1. Ba2CaSrTaNbO9 [P3m1]: DFT (r2SCAN) theoretical density 5.927 g cm⁻³, mean distance to the closest neighbouring atom 2.130 Å, a-axis length 5.859 Å, lattice parameter c 7.729 Å, Ba–neighbour distance averaged over the 9 closest atoms 2.898 Å, Ca–neighbour distance averaged over the 9 closest atoms 2.807 Å
2. cubic TiNiSi [F-43m, No. 216]: DFT-PBEsol theoretical density 5.327 g cm⁻³, mean distance to the closest neighbouring atom 2.389 Å, a-axis length 5.517 Å, average distance from the Si site to its 4 nearest neighbors 2.389 Å
3. hexagonal Ta2RuN [P-6m2, No. 187]: DFT (r2SCAN) theoretical density 14.65 g cm⁻³, mean distance to the closest neighbouring atom 2.358 Å, a-axis length 2.932 Å, lattice parameter c 7.261 Å, average distance from the Ta site to its 3 nearest neighbors 2.220 Å
4. Hf2Ti3VIn2C2 [Fmmm]: DFT (r2SCAN) theoretical density 8.415 g cm⁻³, mean distance to the closest neighbouring atom 2.287 Å, a-axis length 8.232 Å, unit cell dimension b 8.579 Å, lattice parameter c 8.999 Å, Ti–neighbour distance averaged over the 2 closest atoms 2.132 Å
5. NaPt2Se3 [R-3m]: DFT (r2SCAN) theoretical density 7.775 g cm⁻³, mean distance to the closest neighbouring atom 2.571 Å, a-axis length 7.400 Å, lattice parameter c 17.57 Å, average distance from the Na site to its 19 nearest neighbors 3.748 Å
6. monoclinic Au4SnPbSb4 [C2/m, No. 12]: DFT-PBEsol theoretical density 11.09 g cm⁻³, mean distance to the closest neighbouring atom 2.808 Å, a-axis length 16.22 Å, unit cell dimension b 4.160 Å, lattice parameter c 7.186 Å, angle β between the conventional lattice vectors a and c 98.55 °
7. MgSe [P42/mnm]: DFT (r2SCAN) theoretical density 3.129 g cm⁻³, mean distance to the closest neighbouring atom 2.555 Å, a-axis length 7.165 Å, lattice parameter c 4.270 Å, average distance from the Mg site to its 4 nearest neighbors 2.574 Å [lab value: MgSe (rock salt, Fm-3m): density 4.21 g/cm³]
8. rhombohedral vanadium aluminum carbide [R-3m, No. 166]: DFT (r2SCAN) theoretical density 4.842 g cm⁻³, mean distance to the closest neighbouring atom 2.198 Å, a-axis length 2.894 Å, lattice parameter c 19.98 Å, average distance from the V site to its 3 nearest neighbors 2.002 Å [lab value: V2AlC (211 MAX phase, P63/mmc): density 4.8 g/cm³]
9. triclinic ZrTi3S8 [P1, No. 1]: DFT (r2SCAN) theoretical density 3.647 g cm⁻³, mean distance to the closest neighbouring atom 2.417 Å, a-axis length 5.968 Å, unit cell dimension b 6.113 Å, lattice parameter c 6.215 Å, Ti–neighbour distance averaged over the 7 closest atoms 2.507 Å
10. trigonal CsK2YNb2O8 [P-3m1, No. 164]: DFT (r2SCAN) theoretical density 3.948 g cm⁻³, mean distance to the closest neighbouring atom 2.070 Å, a-axis length 6.170 Å, lattice parameter c 7.831 Å, mean nearest-neighbour distance of K 2.580 Å, mean nearest-neighbour distance of Cs 3.167 Å
11. orthorhombic RuGa2 [Fddd, No. 70]: DFT (r2SCAN) theoretical density 9.503 g cm⁻³, mean distance to the closest neighbouring atom 2.558 Å, a-axis length 4.728 Å, unit cell dimension b 8.190 Å, lattice parameter c 8.684 Å, average distance from the Ga site to its 10 nearest neighbors 2.665 Å [lab value: a = 8.19, c = 8.712 Å (orthorhombic TiSi2 type, ceramic, powder XRD, on the paper's own axes)]
12. In5Al2Sb7 [R3m]: DFT (r2SCAN) theoretical density 5.243 g cm⁻³, mean distance to the closest neighbouring atom 2.763 Å, a-axis length 4.559 Å, lattice parameter c 78.15 Å, average distance from the Sb site to its 4 nearest neighbors 2.792 Å
13. monoclinic Mg2HfO4 [C2/m, No. 12]: DFT (r2SCAN) theoretical density 5.468 g cm⁻³, mean distance to the closest neighbouring atom 1.975 Å, a-axis length 10.95 Å, unit cell dimension b 3.290 Å, lattice parameter c 5.117 Å, angle β between the conventional lattice vectors a and c 106.4 °
14. monoclinic RbKN2F [C2/m, No. 12]: DFT (r2SCAN) theoretical density 2.858 g cm⁻³, mean distance to the closest neighbouring atom 2.108 Å, a-axis length 14.40 Å, unit cell dimension b 3.884 Å, lattice parameter c 7.155 Å, angle β between the conventional lattice vectors a and c 95.07 °
15. B2 NiMn [Pm-3m, No. 221], +1.6% axial strain in the [110] direction: DFT (r2SCAN) theoretical density 7.503 g cm⁻³, mean distance to the closest neighbouring atom 2.526 Å, shortest Ni nearest-neighbour distance 2.526 Å, maximum first-shell Ni–neighbour separation r_max 2.549 Å, average strain perpendicular to the loading direction -0.414 %
16. trigonal BaScMg2In2 [P-3m1, No. 164]: DFT (r2SCAN) theoretical density 4.395 g cm⁻³, mean distance to the closest neighbouring atom 3.061 Å, a-axis length 4.925 Å, lattice parameter c 8.285 Å, average distance from the Sc site to its 12 nearest neighbors 3.235 Å